Calculated properties

* Ag, (0001)-oriented slab, about 7 Å thick, with Co for the outermost Ag: PBE net magnetic moment μ 1.22 Bohr magnetons per atom
* Al4P2AsSb (R3m, No. 160), (11-20) surface plane, 6.1 Å film: PBE E_vac − E_VBM 5.12 eV
* Sc2AlGaO6 (R3, No. 146): PBE calculated band gap 4.32 eV
* 4H-SnS2 (P63mc, No. 186), two-dimensional (2D) nanosheet, 2 layers: HSE06@PBE calculated minimum direct band gap 2.467 eV; vs measured: bulk SnS2 (CdI2 type (C6), P-3m1): smallest direct gap 2.88 eV (direct transition, optical absorption)
* orthorhombic CrVO4 (Cmcm), (110) surface, 13.8 Å film: PBEsol conduction band minimum below the vacuum level 4.69 eV
* Ag4GeCS6 (Cm, No. 8), (010) surface plane, 17.7 Å film: PBE average nearest-neighbor distance ⟨d_NN⟩ 2.134 Å, slab thickness d between the centres of the outermost atoms 15.63 Å, shortest interatomic distance 1.708 Å
* HfTiO4, (100)-oriented slab, about 12 Å thick (on the ordered crystal's own axes), with Te for the outermost O: PBEsol calculated band gap 0.51 eV
* AlGaV2Se8 (C2): PET-MAD-S 1.6 (machine-learned potential) Hill shear modulus 11.71 GPa, Hill-averaged Young's modulus 28.64 GPa, ω_max(Γ) of the simulation cell 378.2 cm-1, ΔH_mix relative to GaVSe4 (I-4) and AlVSe4 (I-4) 0.167 meV per atom
* NiCu2Al3 (P-3m1, No. 164), (10-10) surface plane, 3.6 Å film: PBEsol N(E) within ~0.2 eV of E_F 0.470 states/eV per atom
* Pb3O4 (P42/mbc), neutral Pb vacancy (3-fold site), 28-atom cell: PBEsol calculated largest energy gap near the Fermi level 0.610 eV, calculated electronic gap between occupied and empty levels 0.610 eV; vs measured: undoped Pb3O4 (P42/mbc): band gap 2.1 eV (powder, optical)
* wurtzite SiGe, (11-20) surface plane, 5.8 Å film, hydrogen-capped: r²SCAN conduction band minimum below the vacuum level 2.81 eV
* rock-salt YSb (Fm-3m), La substituting for Y, 1 in 16: PBEsol N(E) within ~0.4 eV of E_F 0.166 states/eV per atom
* O3-type NaCrS2 (R-3m): r²SCAN lattice constant a 3.578 Å, c-axis length 19.34 Å, ρ 3.233 g/cm³, average nearest-neighbor distance ⟨d_NN⟩ 2.535 Å, shortest interatomic distance 2.437 Å; vs measured: a = 3.534, c = 19.49 Å (CsCl2I type), density 3.3 g/cm³ (caswellsilverite, calculated from cell, X-ray)
* D0c Pt3Al, (101) surface plane, 8.9 Å film: PBE N(E) within ~0.2 eV of E_F 0.866 states/eV per atom
* YSc2N3 (Cmcm, No. 63): B3LYP calculated minimum direct band gap 1.526 eV
* MgZn3O4 (P3m1), (11-20) surface, 6.5 Å film: HSE06@PBE E_vac − E_VBM 7.40 eV
* RbCd4As3 (R-3m, No. 166), neutral V_Cd defect (3-fold site), 32-atom cell: PBEsol N(E) within ~0.4 eV of E_F 0.234 states/eV per atom
* Nb2Cd3SbP3 (R3m, No. 160): PBEsol N(E) within ~0.4 eV of E_F 0.575 states/eV per atom
* SnSSe (P63mc, No. 186), two-dimensional (2D) nanosheet, 1 layer: PBE+D3(BJ) average nearest-neighbor distance ⟨d_NN⟩ 2.641 Å, geometric thickness (center to center of the outermost atoms) 3.085 Å, lattice constant a 3.744 Å
* CeSnO4 (I41/amd): SevenNet-l3i5 (machine-learned potential) ΔH_f -2.34 eV atom⁻¹
* Si3Ge3N8 (Pm, No. 6), Se_N defect (site 2 of 8), 6.25% Se: HSE06 (remark: doubtful: the step to a band edge, which was taken from another method's bands, may not hold here) calculated electronic gap between occupied and empty levels 0.000 eV
* In3NPAs (P3m1, No. 156), neutral V_N defect, 24-atom cell: PBE N(E) within ~0.4 eV of E_F 0.192 states/eV per atom
* TiNiSi4 (P4/mmm): PBEsol average volume per atom 14.4 Å3/atom
* Si10C8SnGe (P1, No. 1): RPBE (remark: doubtful: it includes the strain energy of another functional's geometry) ΔH_mix relative to Si5C4Ge (Cm) and Si5C4Sn (Cm) 1.859 meV per atom